DFT-PBEsol gives InScN2 [R3m] an atomic volume of 14.8 Å3/atom. Experimentally, unstrained BN (zincblende, F-43m) has a band gap of 6.36 eV (298 K). GW (G0W0@PBE) gives c-boron nitride (+0.5% biaxial strain parallel to (111)) a calculated E_gap of 6.04 eV. DFT-PBEsol gives zinc(II) oxide (+2.25% uniaxial deformation along [0001]) a lowest Γ-point phonon frequency excluding acoustic modes (imaginary reported as negative) of 87.53 cm-1. In experiments on unstrained Au2S (Pn-3m), the volume is 21.09 Å³/atom (diffraction). DFT-r2SCAN gives aurous sulfide [Pn-3m] (+2% biaxial strain parallel to (001)) an atomic volume of 24.5 Å3/atom. Experiment gives LuNi2 (F-43m) a Debye temperature of 278 K (polycrystal, calorimetric, Cp/T against T² below 4 K). PET-OMAD-S (machine-learned potential) gives LuNi2 Laves phase [Fd-3m] a polycrystalline longitudinal sound velocity of 4.285 km/s, a polycrystalline shear wave velocity of 2.240 km/s and a θD from elastic constants of 308.1 K. When unstrained LiI (NaCl structure, Fm-3m) is measured, the band gap is 6.1 eV. GW (G0W0@PBE) gives cubic lithium iodide (+2% uniaxial deformation along [001]) a calculated lowest direct bandgap of 6.160 eV. DFT-r2SCAN gives TiMo2 [I4/mmm] a DOS near EF (about ±0.2 eV) of 0.761 states/eV per atom, a mean carrier speed at the Fermi energy of 4.854 10⁵ m/s, a Voigt–Reuss–Hill shear modulus of 91.17 GPa, a Hill-averaged Young's modulus of 237.9 GPa, a second-order elastic constant C11 of 410.2 GPa and a second-order elastic constant C12 of 96.04 GPa. PW91 gives LiMg [P4/mmm] (superlattice period 1 + 1) a DOS near EF (about ±0.4 eV) of 0.413 states/eV per atom, a direction-averaged ωp of 6.983 eV, an in-plane Drude plasma frequency of 6.962 eV, an ωp ∥ c of 7.025 eV, an orientationally averaged ρλ figure of merit of 9.868 10⁻¹⁶ Ω m² and a resistivity–mean free path product in the basal plane of 9.967 10⁻¹⁶ Ω m².